α-AgGaO2, under +6.75% shear between [1-100] and [11-20] by GW (G0W0@PBEsol) → calculated E_gap 1.6 eV [experiment: unstrained AgGaO2 (3-layer polytype, R-3m): band gap 2.5 eV (powder, diffuse reflectance)]
tetragonal NaBa2SbO [P4/mmm] by r²SCAN → cell length a 5.397 Å, length of lattice vector c 4.924 Å, density 5.040 g/cm³, avg. NN distance rNN 2.795 Å
wurtzite BP by LDA → atomic volume 11 Å³ per atom [experiment: BP (F-43m): volume 11.77 Å³/atom (diffraction)]
trigonal NbTiN [P31m] by GGA-PBEsol (remark: without LO-TO splitting) → highest Γ-point phonon frequency 600 cm^-1
monoclinic Pt5Cd [C2/m] by HSE → atomic volume 16 Å³ per atom
tetragonal BaSn3Pd [I4mm] by GGA-PBEsol → calculated E_gap 0.0 eV
tetragonal Hf8CoRhZn2 [I4/mmm] by MACE-MPA-0 (machine-learned potential) → heat of formation -0.3 eV/atom
tetragonal Ga4AsP3 [I-42m] by GGA-PBEsol → atomic volume 21 Å³ per atom
orthorhombic Hg3CdSeTe3 [Pmm2] by LDA (remark: doubtful: it includes the strain energy of another functional's geometry) → heat of formation -0.2 eV/atom
CdP2 [Pna21], -1.5% uniaxial strain along [010] by r²SCAN → cell length a 9.979 Å, b 5.351 Å, length of lattice vector c 5.229 Å, density 4.148 g/cm³, avg. NN distance rNN 2.297 Å, shortest center-to-vertex distance in the Cd coordination polyhedron 2.550 Å [experiment: CdP2 (Pna21): a = 9.9, b = 5.408, c = 5.171 Å (diffraction, on the paper's own axes); unstrained CdP2 (α, Pna21): density 4.19 g/cm³ (single crystal, directly measured density)]
tetragonal BeZnS2 [P-4m2] by mBEEF → directional harmonic mean hole mass ⟨1/mh*⟩⁻¹ 0.490 m0
monoclinic YAlI4 [C2/m] by rVV10 → directional harmonic mean hole mass ⟨1/mh*⟩⁻¹ 0.419 m0, VRH shear modulus G 8.04 GPa, modulus of elasticity (Hill average) 20.36 GPa, ν_VRH 0.267
HfAlSe [P4/nmm] by r²SCAN → lowest q = 0 optical phonon frequency ν_opt (minus sign if imaginary) 83.23 cm^-1
monoclinic SrAs2 [P21/m] by r²SCAN (remark: without LO-TO splitting) → highest Γ-point phonon frequency 249 cm^-1
tetragonal InGaAl2Sb4 [I-4] by GGA-PBEsol → atomic volume 30 Å³ per atom
orthorhombic ZnNi2V2O8 [Cmce] by PBEsol+DMFT → largest persistent d-electron local moment in the paramagnet 1.841 Bohr magnetons, largest instantaneous d-electron local moment 1.890 Bohr magnetons